DFT results

Within r2SCAN, Ag₂InGaO₄ (C2/m, monoclinic) is found to have a formation enthalpy of -1.3 eV/atom.
Measurements on InF3 (R-3c) find a formation enthalpy of -1189 kJ/mol. indium trifluoride (R-3c, rhombohedral) was studied in r2SCAN, where its formation enthalpy equals -2.8 eV/atom.
Within r2SCAN, CaRhIn4 (Pmma) is found to have a formation enthalpy of -0.5 eV/atom.
Measurements on HfSiO4 (I41/amd) find a formation enthalpy of -2050.6 kJ/mol, or -3.5422 eV/atom (hafnon (zircon structure), 298 K, drop solution calorimetry). Within r2SCAN, hafnon (hafnium(IV) silicate) is found to have a formation enthalpy of -3.5 eV/atom.
Nb₂Ru₆B (Fm-3m, cubic) was studied in r2SCAN, where its formation enthalpy equals -0.3 eV/atom.
Within r2SCAN, CaZn₂As₂ (P-3m1, trigonal) is found to have a formation enthalpy of -0.8 eV/atom.
Within r2SCAN, Li₃Ir (Fm-3m, cubic) is found to have a formation enthalpy of 0.1 eV/atom.
Within r2SCAN, LuNi₄P₂ (P4₂/mnm, tetragonal) is found to have a formation enthalpy of -0.9 eV/atom.
Within r2SCAN, MoNi₄ (I4/m, tetragonal) is found to have a formation enthalpy of 0.0 eV/atom.
Within r2SCAN, Zr5C4N (R-3m) is found to have a formation enthalpy of -1.2 eV/atom.
Ac₅Rh₂O₁₂ (C2/m, monoclinic) was studied in r2SCAN, where its formation enthalpy equals -2.7 eV/atom.
Within r2SCAN, ZrTa₂Al₄ (I4/mmm, tetragonal) is found to have a formation enthalpy of -0.4 eV/atom.
orthorhombic dichromium boride was studied in PBEsol, where its formation enthalpy equals -0.4 eV/atom.
Within r2SCAN+rVV10, InAsO₃ (R3m, rhombohedral) is found to have a formation enthalpy of -1.6 eV/atom.
Ba₂GeSe (Cmcm, orthorhombic) was studied in r2SCAN+rVV10, where its formation enthalpy equals -1.5 eV/atom.
Mg₂ZnS₃ (Cmc2₁, orthorhombic) was studied in HSE06, where its formation enthalpy equals -1.4 eV/atom.
KLuZnTe₃ (Cmcm, orthorhombic) was studied in r2SCAN, where its formation enthalpy equals -1.2 eV/atom.
Within PBEsol, BaPt (P6₃/mmc, hexagonal) is found to have a formation enthalpy of -0.7 eV/atom.
Mg2CdS3 (P-3m1) was studied in r2SCAN+rVV10, where its formation enthalpy equals -1.4 eV/atom.
YTeS (Cmcm) was studied in r2SCAN+rVV10, where its formation enthalpy equals -1.7 eV/atom.
Within r2SCAN+U, ScV₂O₄ (I4₁/amd, tetragonal) is found to have a formation enthalpy of -2.9 eV/atom.
Within r2SCAN+rVV10, ordered Ba₀.₅Sr₀.₅O₂ (C2/m, monoclinic) is found to have a formation enthalpy of -2.1 eV/atom.
Measurements on CuSe (P63/mmc) find a formation enthalpy of -39.6 kJ/mol (at 298 K, by calorimetry). klockmannite CuSe (P63/mmc) was studied in r2SCAN, where its formation enthalpy equals -0.2 eV/atom.
Ga₄SbSe₃ (I4/mmm, tetragonal) was studied in r2SCAN+rVV10, where its formation enthalpy equals -0.3 eV/atom.
SrMg₂O₃ (Cmc2₁, orthorhombic) was studied in r2SCAN0, where its formation enthalpy equals -2.9 eV/atom.
Sc₃AsTe₂ (R-3m, rhombohedral) was studied in vdW-DF3-opt2, where its formation enthalpy equals -1.3 eV/atom.
Within r2SCAN, Tb2Fe5Co12 (R-3m) is found to have a formation enthalpy of -0.1 eV/atom.
Within r2SCAN, Zr₅AlPb₂ (I4/mcm, tetragonal) is found to have a formation enthalpy of -0.4 eV/atom.
MgBeSi₂As₄ (I-4, tetragonal) was studied in HSE06, where its formation enthalpy equals -0.3 eV/atom.
Ba₂Sr₆MnTi₇O₂₄ (Cmm2, orthorhombic) was studied in r2SCAN+U, where its formation enthalpy equals -3.3 eV/atom.
kanonaite (MnAlSiO₅) was studied in r2SCAN+U, where its formation enthalpy equals -2.9 eV/atom.
Within r2SCANh, Sr2Ti3O8 (Cmm2) is found to have a formation enthalpy of -3.4 eV/atom.